DFT results

We ran DFT-PBEsol on MgZnO2 (R3m) (+2.4% biaxial strain in the (0001) plane) and found that its calculated E<sub>gap</sub> is 1.54 eV. In the lab, MgZnO2 (alloy, P63mc) shows a band gap of 4.5 eV (film).
We ran DFT-PBEsol on orthorhombic Mn<sub>3</sub>O<sub>4</sub> (Fdd2) and found that its atomic volume is 10.8 Å³/atom. Experiment gives Mn3O4 (I41/amd) a volume of 11.25 Å³/atom (295 K, diffraction).
We ran PET-OMat-S (machine-learned potential) on rhombohedral In<sub>7</sub>P<sub>6</sub>As (R3m) (biaxially strained by +1.6% in the (0001) plane, cell otherwise fixed) and found that its energy relative to the unstrained structure is 5.762 meV atom⁻¹ and its ⟨σ<sub>∥</sub>⟩ (tension positive) is 2.063 GPa.
We ran DFT-PBEsol on orthorhombic Nd<sub>2</sub>CoO<sub>4</sub> (Fmmm) (remark: not the ground state) and found that its lattice parameter a is 5.213 angstrom, its b-axis length is 5.273 angstrom, its c is 12.29 angstrom, its D<sub>calc</sub> is 8.092 g/cc and its mean NN distance is 2.066 angstrom.